| formula | space group | functional | average volume per atom [A^3/atom] | experiment |
|---|---|---|---|---|
| AgPbSn | Fmmm | DFT-PBEsol | 24.0 | - |
| PtPd3Ni2Si3 | Amm2 | DFT-PBEsol | 13.0 | - |
| Ge3C | No. 115 | DFT-PBE | 17.5 | - |
| Al3InP4 | No. 215 | CHGNet 0.3.0 (machine-learned potential) | 21.9 | - |
| cubic caesium lead chloride | No. 221 | DFT-PBEsol | 35.6 | volume = 35.22 Å³/atom (diffraction) |
| ZnCd3Se4O12 | P-1 | DFT (LDA) | 12.2 | - |
| lithium orthothiogermanate (Li4GeS4) | No. 63 | SevenNet-0+D3(BJ) (machine-learned potential) | 17.9 | Li4GeS4 (Pnma): volume = 18.59 Å³/atom (diffraction) |
| Na4ClF3 | No. 221 | DFT-PBE | 16.1 | - |
| Al7InN8 | No. 156 | DFT-PBE | 11.2 | - |
| SnGe2Se2Te | No. 156 | PET-OMAD-S (machine-learned potential) | 24.7 | - |
| InAlGa2O6 | Cm | DFT-PBEsol | 11.1 | - |
| monoclinic AlGaO3 | No. 12 | PET-OMAD-S (machine-learned potential) | 10.1 | - |
| Bi2Sb2S3Te3 | No. 8 | PET-OMAD-S+D3(BJ) (machine-learned potential) | 26.9 | - |
| 4H-stannic sulfide | - | SevenNet-l3i5+D3(BJ) (machine-learned potential) | 22.9 | - |
| YSc2Al2GaN6 | No. 5 | DFT-PBE | 10.9 | - |
| gold (Au) | - | DFT (LDA) | 16.7 | volume = 16.96 Å³/atom (diffraction) |
| Si4CSn3 | No. 6 | GFN1-xTB (tight binding) | 21.2 | - |
| monoclinic As2Se3 | P21/c | r2SCAN+D3(BJ) | 26.2 | volume = 25.93 Å³/atom (diffraction) |
| Lu3AlO6 | No. 8 | DFT-PBE | 14.0 | - |
| WAsBr | No. 6 | r2SCAN+D3(BJ) | 21.2 | - |
| In3GaSb4 | No. 215 | WC | 33.7 | - |
| PbSnSe2Te | R3m | r2SCAN+rVV10 | 29.2 | - |
| Al2SbAs | No. 115 | DFT-PBE | 26.7 | - |
| Co4Ni3Cu5 | No. 25 | PET-OMat-S (machine-learned potential) | 11.2 | - |
| Th2S3-type dititanium trioxide | - | DFT-PBE | 9.2 | Ti2O3 (R-3c): volume = 10.53 Å³/atom (diffraction) |
| NaLiTaVO6 | No. 146 | PBE+U | 11.0 | - |
| AuAg | No. 187 | EAM (force field) | 16.8 | - |
| Zr3GeO8 | No. 121 | DFT-PBEsol | 10.9 | volume = 10.91 Å³/atom (diffraction) |
| gallium monoarsenide (GaAs) | - | PET-MAD-S 1.6 (machine-learned potential) | 22.8 | volume = 22.59 Å³/atom (diffraction) |
| alpha-cristobalite SiO2 | P43212 | MACE-MPA-0 (machine-learned potential) | 15.5 | volume = 14.11 Å³/atom (10 K, diffraction) |
| Fe3Co2Ni | No. 10 | DFT-PBE | 11.6 | - |
| Li12Cl9IBr2 | No. 12 | MACE-MPA-0 (machine-learned potential) | 18.7 | - |